Simulation summary

At the PET-OMAD-S+D3(BJ) (machine-learned potential) level, Cu2CdSnSe3Te (space group Cm) ((010) plane strained biaxially by -1.5%, remaining dimensions unchanged) shows a lowest optical phonon at the zone centre (negative if imaginary) of 30.75 cm⁻¹. At the MS-B86bl level, GePtO4 (space group I41md) shows a volume of 10.3 Å³ per atom. According to r²SCAN, Rb2PdS2 (space group Immm) (-0.5% [100] uniaxial strain) has a lattice constant a of 3.634 Å, a lattice constant b of 7.381 Å, a lattice constant c of 9.853 Å, a density of 4.291 g/cm³, a mean distance to the nearest neighbour of 2.784 Å and a shortest distance from S to its first shell of neighbours of 2.386 Å. At the PBEsol+DMFT level, PtNi5 (space group P-6m2) ((0001) plane strained biaxially by +1.5%, remaining dimensions unchanged) shows a theoretical band gap of 0.00 eV. At the r²SCAN level, GdTaO4 (space group P2/c) shows a net magnetic moment of 1.17 μB per atom. When GdTaO4 (C2/c) is measured, the saturation moment per atom is 1.147 μB (powder, saturating magnetisation at 2 K and 9 T). At the LDA (VWN) level, TaW5 (space group Cmmm) shows a theoretical band gap of 0.00 eV. At the LDA level, ordered IrGa0.5Al0.5 (space group P4/mmm) (using the Co2GaAl cell parameters) shows a theoretical band gap of 0.00 eV. At the r2SCAN+D3(BJ) level, Zr3S4Te2 (space group P3m1) shows a lattice constant a of 3.763 Å, a lattice constant c of 18.61 Å, a density of 4.783 g/cm³ and a mean distance to the nearest neighbour of 2.637 Å. According to LDA, TiV2Mo9 (space group Immm) has a density of states within about 0.4 eV of the Fermi level of 0.618 states/eV per atom. According to Hartree-Fock, YCuOTe (space group P4/nmm) (under 5 GPa) has a lowest optical phonon at the zone centre (negative if imaginary) of 56.33 cm⁻¹. At the AM05 level, barium metavanadate (BaV2O6) (space group C2/m) (remark: doubtful: it relaxed to a cell whose proportions differ from the given one's by over 8%) shows a volume of 16.2 Å³ per atom. At the LDA level, ordered AlGeSe1.5S0.5 (space group Fmm2) shows a formation energy of -0.54 eV per atom. At the MACE-MPA-0 (machine-learned potential) level, Au2ZnGa2 (space group P-3m1) shows a formation energy of -0.20 eV per atom. According to HSE, Ti2VSn (space group P4/mmm) has an elastic Debye temperature of 383.6 K. At the AM05 level, ordered In0.5Ga0.5BP2 (space group Amm2) shows a formation energy of -0.05 eV per atom. At the PET-OMat-S+D3(BJ) (machine-learned potential) level, CrVO4-type indium vanadate (+1.6% [100] uniaxial strain) shows a volume of 14.0 Å³ per atom. Experimentally, unstrained InVO4 (Cmcm) has a volume of 13.53 Å³/atom (diffraction).